Calculated properties

tetragonal ordered LiFeP0.5As0.5 in P4mm, no. 99, biaxially strained by +3% in the (110) plane
functional: r2SCAN
computed band gap: 0.00 eV

tetragonal B2PN in P-4m2, no. 115
functional: PBE
remark: without LO-TO splitting
highest zone-center phonon: 895 cm-1

rhombohedral Ni2CoFe in R3m, no. 160, 6 GPa
functional: PET-OMat-S (machine-learned potential)
volume: 10.9 Å³/atom

trigonal ordered SnS0.5Se1.5 in P3m1, no. 156, at the lattice parameters of W2SSe3
functional: optB88-vdW
density of states within about 0.2 eV of the Fermi level: 0.568 states/eV per atom

hexagonal MoMnN2 in P-6m2, no. 187, 3 GPa
functional: SevenNet-l3i5 (machine-learned potential)
volume: 9.4 Å³/atom

boron nitride (BN), freestanding sheet
functional: PBE+D3(BJ)
electron affinity: 1.27 eV

spinel ZnGa2O4 in Fd-3m, +2.4% uniaxial strain along [111]
functional: LDA
energy relative to the unstrained cell: 5.261 meV/atom
uniaxial stress, positive in tension: 6.960 GPa

monoclinic TaPb2LaO6 in C2/m, no. 12, ε_biax = +3% in the (001) plane, all other strains zero
functional: PBEsol
remark: doubtful
hole mass (harmonic mean over directions): 0.872 m_e

tetragonal Ti2SnZrPb2Sr2O12 in I4mm, no. 107, biaxially strained by -2% in the (110) plane
functional: PBEsol
remark: doubtful
electron effective mass: 0.71 m_e

tetragonal NiPdPtCo in P4mm, no. 99
functional: SCAN
remark: doubtful: it includes the strain energy of another functional's geometry
formation energy: -0.10 eV/atom

tetragonal NbVO4 in P-4m2, no. 115, 4 GPa
functional: PBEsol
magnetic moment: 0.33 μB/atom

Sb2Te2Se, freestanding sheet, +4% equibiaxial in-plane strain
functional: PBE
ionization potential: 5.05 eV

TiCu in P-6m2
functional: EAM (force field)
remark: doubtful: it relaxed to a cell whose proportions differ from the given one's by over 8%
elastic constant C44: 37.00 GPa
Poisson's ratio (Hill average): 0.345
longitudinal speed of sound in a polycrystal: 4.794 km/s
transverse speed of sound in a polycrystal: 2.334 km/s
elastic Debye temperature: 316.1 K
experimental value: Cu0.5Ti0.5 (alloy, amorphous): Debye temperature 326 K (calorimetric, melt-spun ribbon, from low-temperature T^3 term, pulse calorimetry); TiCu (amorphous): Poisson's ratio 0.36 (293 K)

orthorhombic AlPbLiAs2 in Pmmm, no. 47
functional: PET-OMAD-S (machine-learned potential)
volume: 25.5 Å³/atom

NaCl-type gadolinium monosulfide, biaxially strained by -1.5% in the (11-20) plane
functional: PBEsol
density of states within about 0.4 eV of the Fermi level: 0.795 states/eV per atom
largest spin moment on one atom: 6.724 μB
energy relative to the unstrained cell: 5.802 meV/atom
mean in-plane stress, positive in tension: -2.841 GPa

tetragonal In3Au in I4/mmm, no. 139
functional: r2SCAN+rVV10
density of states within about 0.2 eV of the Fermi level: 0.438 states/eV per atom
mean Fermi velocity: 12.98 10⁵ m/s

orthorhombic PbZnCu2S4 in Pmn21, no. 31
functional: PET-OMAD-S (machine-learned potential)
elastic Debye temperature: 249.0 K

ScCu2GaO4 in P-3m1
functional: PBE
remark: doubtful
hole mass (harmonic mean over directions): 1.358 m_e

PbCdS2 in I4/mcm, at 6 GPa
functional: r2SCAN
change in volume: -8.141 %

monoclinic PdPtSe3S in P21, no. 4
functional: rev-vdW-DF2
computed smallest direct gap: 0.669 eV

Al2PCl in P-6m2
functional: HSE03
computed smallest direct gap: 1.305 eV

trigonal Ge2Si in P3m1, no. 156, biaxially strained by +4.5% in the (0001) plane
functional: PBEsol
computed band gap: 0.00 eV

α-beryllia
functional: PBEsol
bulk modulus: 217 GPa
experimental value: bulk modulus 212 GPa

tetragonal NbTiSr2O6 in P4/mmm, no. 123, +1.5% [100] uniaxial strain
functional: SevenNet-0 (machine-learned potential)
energy relative to the unstrained cell: 2.150 meV/atom
uniaxial stress, positive in tension: 3.472 GPa

rhombohedral TiSi4C5 in R3m, no. 160
functional: PBE
hole mass (harmonic mean over directions): 0.855 m_e

rhombohedral GaYN2 in R-3m, no. 166
functional: PBE
hole mass (harmonic mean over directions): 0.673 m_e

hexagonal niobium phosphide (NbP) in P-6m2, no. 187
functional: CHGNet 0.3.0 (machine-learned potential)
volume: 16.2 Å³/atom

wurtzite CdSe in P63mc
functional: SCAN
volume: 28.5 Å³/atom
experimental value: volume 28.05 Å³/atom (diffraction)

L10 FeNi, biaxially strained by +3% in the (110) plane
functional: PBEsol
lattice constant a: 2.456 Å
lattice constant c: 3.640 Å
density: 8.684 g/cm³
mean distance to the nearest neighbour: 2.456 Å
shortest distance from Ni to its first shell of neighbours: 2.456 Å
longest distance from Ni to its first shell of neighbours: 2.558 Å
experimental value: unstrained FeNi (tetrataenite, P4/mmm): density 8.28 g/cm³; unstrained FeNi (tetrataenite, tetraauricupride type, P4/mmm): a = 2.533, c = 3.582 Å (primitive tetragonal cell, Z=1)

Ge3Si2C3 in Pm, +1.6% biaxial strain in the (100) plane
functional: GFN1-xTB (tight binding)
density of states within about 0.2 eV of the Fermi level: 0.043 states/eV per atom
energy relative to the unstrained cell: 4.480 meV/atom
mean in-plane stress, positive in tension: 3.021 GPa

monoclinic magnesium metastannate (MgSnO3) in C2/m, no. 12
functional: PBE
volume: 13.2 Å³/atom

Li2SrSiO4 in P3121
functional: PBEsol
lattice constant a: 5.012 Å
lattice constant c: 12.42 Å
density: 3.569 g/cm³
mean distance to the nearest neighbour: 1.833 Å
shortest distance from O to its first shell of neighbours: 1.649 Å
longest distance from O to its first shell of neighbours: 1.655 Å
experimental value: a = 5.023, c = 12.457 Å